We ran DFT (PBE) on Li2NbTaO6 (No. 148) and found that its calculated Eg^dir is 2.948 eV.
When AgGaSeTe (No. 9) (-2.4% equibiaxial strain in (001)) is calculated with DFT (PBE), the calculated Eg^dir is 0.362 eV.
We ran HSE06@PBE on a sheet of Ge2NCl (-1% biaxial strain in its plane) and found that its calculated Eg^dir is 1.839 eV.
We ran HSE06+D3(BJ) on GaN (-1% equibiaxial strain in (0001)) and found that its calculated Eg^dir is 3.039 eV. When unstrained GaN (wurtzite, P63mc) is measured, the band gap is 3.39 eV (298 K).
When SrI2 (No. 225) (-1.5% equibiaxial strain in (001)) is calculated with GLLB-SC, the calculated Eg^dir is 5.434 eV.
When Y2WO6 (No. 41) (same cell size and shape as Bi2WO6) is calculated with PBE0@PBE, the calculated Eg^dir is 5.096 eV.
We ran PBE0 on Sc3InGaN5 (No. 107) (+1% [001] uniaxial strain) and found that its calculated Eg^dir is 2.308 eV.
We ran optB88-vdW on BiIr2NbS8 (No. 31) (+2% equibiaxial strain in (001)) (remark: doubtful: the gap is so narrow that the bands may be crossed or inverted) and found that its calculated Eg^dir is 0.148 eV.
We ran hybrid DFT (HSE06) on HfTiZr2O8 (No. 111) (-1.5% [001] uniaxial strain) and found that its calculated Eg^dir is 5.079 eV.
When InAlP2 (No. 115) (+1% [001] uniaxial strain) is calculated with hybrid DFT (HSE06), the calculated Eg^dir is 2.526 eV. Experimentally, Al0.5In0.5P (alloy, F-43m) has a smallest direct gap of 2.69 eV (film, 5 K).
We ran HSE06@PBE on ZrSnPtSe6 (No. 146) and found that its calculated Eg^dir is 1.691 eV.
We ran DFT (LDA) on Cu2O (Pn-3m) and found that its calculated Eg^dir is 0.647 eV. Experimentally, it has a band gap of 2.17 eV (0 K).
When NaZn2BO3F2 (No. 155) (at 5 gigapascals) is calculated with PBEsol+D3, the calculated Eg^dir is 3.537 eV.
We ran HSE06@PBE on MgZnHf2O6 (No. 146) (-1.6% equibiaxial strain in (0001)) and found that its calculated Eg^dir is 6.652 eV.
We ran non-SCC DFTB+LJ (tight binding) on C5Si (No. 156) (-0.75% equibiaxial strain in (0001)) and found that its calculated Eg^dir is 4.968 eV.
When InAlSb2 (No. 115) ((001)-plane biaxial strain: -2.25%, cell clamped out of plane) is calculated with DFT (PBE), the calculated Eg^dir is 0.513 eV.
When Sc4In3N7 (No. 12) (-1% [010] uniaxial strain) is calculated with hybrid DFT (HSE06), the calculated Eg^dir is 2.902 eV.
We ran PBE0@PBE on Rb2SBr3I3 (No. 160) ([0001]–[1-100] shear strain: +1.5%) and found that its calculated Eg^dir is 2.446 eV.
We ran HSE06@PBE on Ge4SSe3 (No. 6) and found that its calculated Eg^dir is 1.528 eV.
We ran HSE06@PBE on m-HfO2 and found that its calculated Eg^dir is 5.897 eV. In experiments on it, the smallest direct gap is 5.61 eV (monoclinic, powder, 300 K, diffuse reflectance).
When Hf2GeSiO8 (No. 156) is calculated with PBE0@PBE, the calculated Eg^dir is 6.313 eV.
We ran DFT (r2SCAN) on La2O3 (P6/mmm) (-2% biaxial strain in the (0001) plane) and found that its calculated Eg^dir is 2.379 eV. As measured, La2O3 (C-form, Ia-3) has an optical gap of 5.6 eV (film, onset of strong absorption, UV absorption edge).
When a sheet of PbSn3O4 is calculated with HSE06@PBE, the calculated Eg^dir is 3.650 eV.
We ran PBE0@PBE on Cd3Zn3S5Se (No. 8) (+0.5% equibiaxial strain in (001)) and found that its calculated Eg^dir is 3.064 eV.